Calculated properties

TeSe<sub>2</sub> (P-3m1, #164) was studied in r2SCAN+rVV10, where its bulk modulus B<sub>0</sub> equals 31 GPa.
Within DFT (r2SCAN), HfGeO<sub>4</sub> (Cmmm, #65) is found to have a bulk modulus B<sub>0</sub> of 238 GPa. As measured, HfGeO4 (I41/a) has a bulk modulus of 242 GPa (high-pressure angle-dispersive powder X-ray diffraction).
a Ru<sub>3</sub>IrSb<sub>9</sub>Te<sub>3</sub>(11-20) slab (R3, #146) was studied in DFT (r2SCAN), where its E<sub>surf</sub> equals 0.93 J/m^2.
Within DFT (r2SCAN), Rb<sub>4</sub>Ga<sub>4</sub>Ge<sub>19</sub> (P-43n, #218) is found to have a magnetic moment of 0.00 Bohr magnetons per atom.
a monoclinic Sr<sub>2</sub>ScSbO<sub>6</sub>(110) slab was studied in DFT (r2SCAN) (remark: perhaps lowered by a distortion), where its E<sub>surf</sub> equals 1.35 J/m^2.
Within Boltzmann equation in r2SCAN, thortveitite-type Sc<sub>2</sub>Si<sub>2</sub>O<sub>7</sub> (temperature: 300) is found to have a lattice thermal conductivity (κ<sub>xx</sub> + κ<sub>yy</sub> + κ<sub>zz</sub>)/3 at 300 K (r2SCAN, BTE) of 10.07 W m⁻¹ K⁻¹, a lattice contribution to the thermal conductivity along the least conducting axis at 300 K, calculated by solving the BTE with the r²SCAN functional of 9.35 W m⁻¹ K⁻¹, a lattice thermal conductivity anisotropy ratio κ<sub>max</sub>/κ<sub>min</sub> at 300 K (BTE, r2SCAN) of 1.17, an average phonon broadening relative to mode frequency at 300 K from the BTE with the r2SCAN functional of 1.78 % and a Wigner coherence term as a fraction of the total lattice thermal conductivity at 300 K (r2SCAN, Boltzmann transport) of 4.12 %. Experimentally, Sc2Si2O7 (C2/m) has a thermal conductivity of 9.3 W/(m K) (polycrystal, 295 K, steady-state thermoreflectance).
Within an independent-particle absorption spectrum (r2SCAN, shifted to HSE06's gap), Hg<sub>2</sub>AsO<sub>3</sub> (P-31m, #162) is found to have a calculated energy of the absorption threshold above the fundamental gap of 0.55 eV and a refractive-index anisotropy at 589 nm of 2.045.
MgCdTe<sub>2</sub> (P-4m2, #115) was studied in HSEsol, where its high-frequency relative permittivity equals 6.00, its lowest optical phonon frequency ω<sub>opt</sub>(Γ) equals 46 cm⁻¹ and its highest phonon frequency at Γ with the non-analytical term correction equals 284 cm⁻¹.
Within r2SCAN+rVV10, BeF4RuSn3 (P-43m) is found to have a ρ<sub>calc</sub> of 6.03 g/cm3 and a cohesive energy E<sub>c</sub> of 4.55 eV/atom.
SrCu<sub>9</sub>Zn<sub>4</sub> (I4/mcm, #140) was studied in DFT (r2SCAN), where its bulk modulus B<sub>0</sub> equals 108 GPa.
an InAl<sub>2</sub>BiSb<sub>2</sub>(112) slab (I-4m2, #119) was studied in r2SCAN+rVV10, where its E<sub>surf</sub> equals 0.72 J/m^2.
CeHfSbO<sub>6</sub> (P-31c, #163) (temperature: 300) was studied in Boltzmann equation in r2SCAN (remark: without scattering by spins), where its lattice thermal conductivity (κ<sub>xx</sub> + κ<sub>yy</sub> + κ<sub>zz</sub>)/3 at 300 K (r2SCAN, BTE) equals 6.64 W m⁻¹ K⁻¹, its lattice thermal conductivity along the least conductive direction at 300 K (r2SCAN) equals 4.90 W m⁻¹ K⁻¹ and its lattice thermal conductivity anisotropy ratio κ<sub>max</sub>/κ<sub>min</sub> at 300 K (BTE, r2SCAN) equals 1.51.